Calculated properties

| crystal | space group | system | theory | remark | result | expt. |
|---|---|---|---|---|---|---|
| trigonal Al$_2$CS | P3m1, no. 156 | (11$\bar{2}$0) in-plane biaxial strain of -1.6% | PBEsol+D3 | doubtful | hole effective mass m$_h$* harmonically averaged over directions 0.531 m_e | - |
| tetragonal HfSi$_2$ | I4/mmm, no. 139 | - | DFT-PBE | - | volume per atom 16.1 Å³/atom | HfSi2 (Cmcm): volume = 16.23 Å³/atom (diffraction) |
| orthorhombic ordered VSn$_{0.5}$Si$_{0.5}$H | Pmm2, no. 25 | same cell size and shape as V$_2$SnGeH$_2$ | DFT-PBEsol | - | calculated band-gap energy 0.00 eV | - |
| wurtzite GaSb | - | at p = 0.5 GPa | MACE-MPA-0 (machine-learned potential) | without LO-TO splitting | top zone-centre optical mode 206 cm^-1 | GaSb (F-43m): highest zone-centre phonon = 226 cm⁻¹ (by Raman scattering, on a bulk sample) |